Computed values

With MS0, we obtain for Heusler FeCo2Ge (space group Fm-3m) (+0.8% uniaxial strain along [111]) a DOS within ~0.2 eV of EF of 0.238 states/eV per atom, an average band velocity magnitude at EF of 6.702 10⁵ m/s, a spin polarization around the Fermi energy of 31.99 %, a max. atomic spin moment ms of 3.047 μ_B, a strain energy Es of 0.750 meV atom⁻¹ and a uniaxial stress (+ tensile, − compressive) of 2.600 GPa.

Calculations on L12 Pt3Ga (space group Pm-3m, cubic) with DFT-r2SCAN yield a lowest optical phonon frequency at Γ (imaginary shown as negative) of 89.39 cm^-1.

With DFT-HSE06, we obtain for Li5Cu3 (space group P4/mmm, tetragonal) (remark: doubtful: it includes the strain energy of another functional's geometry) a heat of formation of 0.01 eV/atom.

With PBEsol+DMFT, we obtain for Rh2Cu3 (space group R-3m, rhombohedral) (at the lattice parameters of Au2Cu3) a highest long-lived on-site d-electron moment in the paramagnetic (PM) phase of 0.366 μ_B, a largest instantaneous d-shell magnetic moment of 1.264 μ_B and a quasiparticle mass enhancement of 1.396.

With DFT-HSE06, we obtain for w-BN (under +2.25% shear between [11-20] and [1-100]) a calculated lowest direct bandgap of 9.816 eV, a strain energy Es of 3.951 meV atom⁻¹ and a shear stress of 9.645 GPa. Measurements on BN (hexagonal layered, P63/mmc) find a smallest direct gap of 6.36 eV (film, 300 K, photocurrent excitation spectroscopy).

With PET-OMat-S (machine-learned potential), we obtain for ZrGe2C3 (space group Imm2, orthorhombic) a bulk elastic modulus of 146 GPa.

Calculations on GaAlInB2N5 (space group Cm, monoclinic) (-2.4% biaxial strain parallel to (001)) with r2SCAN+D3(BJ) yield a calculated lowest direct bandgap of 2.387 eV.

With DFT-r2SCAN, we obtain for BaAg2TiF8 (space group P2/m, monoclinic) (remark: doubtful) an average electron effective mass of 4.64 m₀.

Calculations on MgZnSe2 (space group Pmc21, orthorhombic) with DFT (LDA) yield a heat of formation of -0.94 eV/atom.

With PET-MAD-S 1.6 (machine-learned potential), we obtain for Ga4Sn2TeS (space group I-4, tetragonal) a bulk elastic modulus of 42 GPa.

With r2SCAN+SOC, we obtain for BaZr2As2 (space group I4/mmm, tetragonal) a volume of 26.8 Å3/atom.

With TPSS, we obtain for CaYGe2 (space group Amm2) a DOS within ~0.2 eV of EF of 0.557 states/eV per atom and an average band velocity magnitude at EF of 3.722 10⁵ m/s.